DFT results

When In2GaP3 (P3m1) (+3.6% shear strain between [1-100] and [11-20]) is calculated with DFT (PBEsol), the computed band gap is 0.42 eV.

When CaMnF2I2 (R-3m) is calculated with PET-OMat-S (machine-learned potential), the elastic constant C11 is 14.28 GPa, the elastic constant C12 is 5.23 GPa, the elastic constant C13 is 6.80 GPa, the elastic constant C33 is 22.03 GPa and the elastic constant C44 is -31.92 GPa.

We ran SevenNet-0 (machine-learned potential) on ZrSnGe₂O₈ (Cmmm, orthorhombic) and found that its bulk modulus is 195 GPa.

We ran optB88-vdW on Co4GeSi3 (P21) and found that its energy of formation is -0.35 eV/atom.

We ran SevenNet-0 (machine-learned potential) on gray tin (tin) (remark: without LO-TO splitting) and found that its top optical phonon is 155 cm-1. Experimentally, Sn (alpha (diamond cubic), Fd-3m) has a highest zone-centre phonon of 196.7 cm⁻¹ (film, 300 K, Raman mapping).

We ran PBE+U on Li₃MnFe₂O₆ (C2/m, monoclinic) and found that its volume is 9.4 Å³/atom.

When CsBaI3 (Pnma) (-0.75% uniaxial strain along [001]) is calculated with DFT (PBEsol), the hole mass (harmonic mean over directions) is 1.000 m_e, the energy relative to the unstrained cell is 0.067 meV/atom and the uniaxial stress, positive in tension is -0.043 GPa.

When NiCoPt₂ (Cmmm, orthorhombic) ((010) in-plane biaxial strain of -2%) is calculated with DFT (PBEsol), the density of states within about 0.2 eV of the Fermi level is 1.241 states/eV per atom, the mean Fermi velocity is 3.082 10⁵ m/s, the spin polarisation near the Fermi level is -57.87 %, the largest spin moment on one atom is 1.806 μB, the energy relative to the unstrained cell is 12.10 meV/atom and the mean in-plane stress, positive in tension is -7.901 GPa.

We ran PBE+D3(BJ) on Ge₃S₂Se₄ (P3m1, trigonal) and found that its volume is 21.3 Å³/atom.

We ran DFT (PBE) on rock-salt RbF (Fm-3m) and found that its bulk modulus is 25 GPa. In experiments on it, the bulk modulus is 26.2 GPa.

When monoclinic GaAlO₃ ((010) in-plane biaxial strain of +3.6%) is calculated with DFT (PBE), the energy relative to the unstrained cell is 28.06 meV/atom and the mean in-plane stress, positive in tension is 11.38 GPa.

We ran CHGNet 0.3.0 (machine-learned potential) on Hg4ZnSe5 (R3m) and found that its volume is 29.3 Å³/atom.

When ordered W₀.₅Mo₀.₅Te₂ (Cm, monoclinic) (external pressure of 1 GPa) is calculated with DFT-LDA, the volume is 24.0 Å³/atom.

We ran DFT (PBE) on triiron aluminide (Fm3̄m, cubic) and found that its net moment is 1.62 μB/atom. Experiment gives it a saturation moment per atom of 1.3 μB.

We ran DFT-LDA on alpha-SnS (Pnma) and found that its computed band gap is 0.62 eV. In the lab, it shows a band gap of 1.06 eV (single crystal, XPS and inverse photoemission).

When Ag₂AuNbO₄ (P6̄m2, hexagonal) is calculated with DFT (PBEsol) (remark: doubtful: the k-mesh, or the interpolation on it, may be too coarse), the density of states within about 0.2 eV of the Fermi level is 0.174 states/eV per atom.

When Mg₂Cd₂Te₃Se (C2, monoclinic) ((001) in-plane biaxial strain of -1%) is calculated with PW91, the hole mass (harmonic mean over directions) is 0.301 m_e.

When Sr₂ZrTiO₆ (P4/mmm, tetragonal) (external pressure of 5 GPa) is calculated with DFT (PBE), the volume is 13.0 Å³/atom.

We ran PET-OMAD-S (machine-learned potential) on GaAl₂Sb₂As (P3m1, trigonal) ((101̄0) in-plane biaxial strain of +1%) and found that its lowest optical phonon at the zone centre (negative if imaginary) is 43.01 cm⁻¹.

We ran AM05 on MgZnSi₂N₄ (Pc, monoclinic) (external pressure of 20 GPa) and found that its hole mass (harmonic mean over directions) is 1.087 m_e.

When a sheet of CoBr2 is calculated with DFT (PBEsol), the net moment is 1.00 μB/atom.

We ran DFT (PBEsol) on ordered Ta₀.₅Nb₀.₅O₂ (Cmmm, orthorhombic) (external pressure of 3 GPa) and found that its lattice constant a is 6.948 Å, its lattice constant b is 6.953 Å, its lattice constant c is 2.863 Å, its density is 8.114 g/cm³, its mean distance to the nearest neighbour is 2.002 Å and its shortest distance from O to its first shell of neighbours is 1.992 Å.

When CaCdPF (P4/nmm, tetragonal) is calculated with WC, the elastic constant C33 is 89.00 GPa, the elastic constant C44 is 26.48 GPa, the Poisson's ratio (Hill average) is 0.300, the longitudinal speed of sound in a polycrystal is 4.741 km/s, the transverse speed of sound in a polycrystal is 2.533 km/s and the elastic Debye temperature is 322.7 K.

We ran DFT (r2SCAN) on SnAs₂S₄ (Pnma, orthorhombic) (remark: doubtful: it includes the strain energy of another functional's geometry) and found that its energy of formation is -0.22 eV/atom.

When ordered Sn₀.₅Ge₀.₅O₂ (Cmmm, orthorhombic) (+3.6% shear, axes [001] and [010]) is calculated with DFT (PBEsol), the computed smallest direct gap is 0.925 eV.

We ran DFT (PBEsol) on ordered W₀.₅Mo₀.₅O₃ (Cmm2, orthorhombic) (Cmm2 configuration 1 as starting geometry) and found that its volume is 13.9 Å³/atom.

When GaAlN2 (P3m1) (+1.5% biaxial strain in the (11-20) plane) is calculated with GW (G0W0@PBE), the computed smallest direct gap is 3.748 eV.

When Ba₂BiTaO₆ (P4/mmm, tetragonal) (external pressure of 16 GPa) is calculated with DFT (PBE), the computed band gap is 0.00 eV. Experimentally, Ba2BiTaO6 (R-3) has a band gap of 3.2 eV (film, 40 nm, optical absorption).

We ran DFT-LDA on CdI2-type platinum diselenide (+1% [0001] uniaxial strain) and found that its volume is 19.3 Å³/atom. In experiments on unstrained PtSe2 (P-3m1), the volume is 20.18 Å³/atom (diffraction).

When TiCoAgAl (P4mm, tetragonal) ((001) in-plane biaxial strain of -2.4%) is calculated with DFT (PBEsol), the lattice constant a is 2.772 Å, the lattice constant c is 7.206 Å, the density is 7.248 g/cm³, the mean distance to the nearest neighbour is 2.542 Å, the shortest distance from Al to its first shell of neighbours is 2.443 Å and the longest distance from Al to its first shell of neighbours is 3.026 Å.

We ran DFT-LDA on ordered HgS₀.₅Se₀.₅ (Cm, monoclinic) ((001) in-plane biaxial strain of +1.2%) and found that its volume is 26.6 Å³/atom.

When AlInN2 (Pm) (Pm order with 56% unlike pairs) is calculated with DFT (PBEsol) (remark: doubtful: the cells may differ in a second way, such as a distortion that only some of them made, so their differences needn't come from the stated change), the density is 6.371 g/cm³, the mean distance to the nearest neighbour is 2.030 Å, the lattice constant a is 5.887 Å, the lattice constant b is 2.952 Å, the lattice constant c is 7.745 Å and the β of the conventional cell is 99.40 °.